Computed values

compound & space group & system & method & remark & result & experiment \\
\hline
Cs2LiPS4 & C2 & - & r2SCAN & - & calculated least direct gap 3.33 eV & - \\
LiPd4InGe (lithium palladium indium germanide) & P4/mmm & - & r2SCAN & - & volume 15.9 Å³/atom & - \\
Li3AuO (lithium gold oxide) & Pm-3m & - & r2SCAN & - & calculated band gap 1.32 eV & - \\
CsNb(AsO4)2 & C2/m & - & r2SCAN+rVV10 & - & energy of formation -1.97 eV/atom & - \\
LiBeSb (lithium beryllium antimonide) & Pnma & - & DD-RSH-CAM with spin-orbit coupling & - & calculated excess of the least direct gap over the band gap by DD-RSH-CAM 0.43 eV & - \\
YTiNbO6 (yttrium titanium niobium oxide) & P2_1/m & - & r2SCAN & - & volume 11.7 Å³/atom & - \\
AgAu intermetallic & P-6m2 & - & r2SCAN & - & net moment 0.00 μB/atom & - \\
NaSn2 & P6/mmm & - & anisotropic Eliashberg theory in r2SCAN & - & superconducting temperature by anisotropic Eliashberg theory in r2SCAN 4.3 K & - \\
AcAlSiH & P3m1 & - & r2SCAN & - & density 6.10 g/cm³; cohesive energy 4.08 eV/atom; states at Fermi level 0.391 per eV per atom & - \\
Li2ZnSnTe4 (lithium zinc tin telluride) & I-4 & - & r2SCAN & - & net moment 0.00 μB/atom & - \\
AgHfF5 (silver hafnium fluoride) & I-4 & - & PBEsol & - & calculated band gap 3.02 eV & - \\
NbOBr2 & P-1 & - & an independent-particle absorption spectrum (r2SCAN, shifted to HSE06's gap) & by direct transitions alone, 0.32 eV above the indirect gap & photon energy at which absorption reaches 1 per μm 2.01 eV & - \\
YZnSi & P-6m2 & wavelength: 510, thickness: 10 & r2SCAN+rVV10 & - & chroma C* 6; share of sunlight that a flat surface absorbs 53 %; transmittance of daylight through a film 10 nm thick 30 %; width of the hyperbolic range of photon energy 0.00 eV; contrast of the reflectance between polarisations at 510 nm 12 points & - \\
omega-phase Zr & - & - & PBEsol, Reuss's bound at 300 K & - & Reuss bulk modulus at 300 K by PBEsol 100 GPa & bulk modulus = 104 GPa (ultrasonic interferometry at 6.9-10.9 GPa) \\
NiAs-type CoSb & P6_3/mmc & - & r2SCAN, for the best-conducting or the mean polarisation & above a zero of ε1 at 2.11 eV that is too damped to count & energy of the lowest plasmon for the best-conducting or the mean polarisation 18.57 eV & - \\
K2SiTe4 & P-1 & - & r2SCAN+rVV10 & - & shear modulus 5.8 GPa; Young's modulus 15.2 GPa & - \\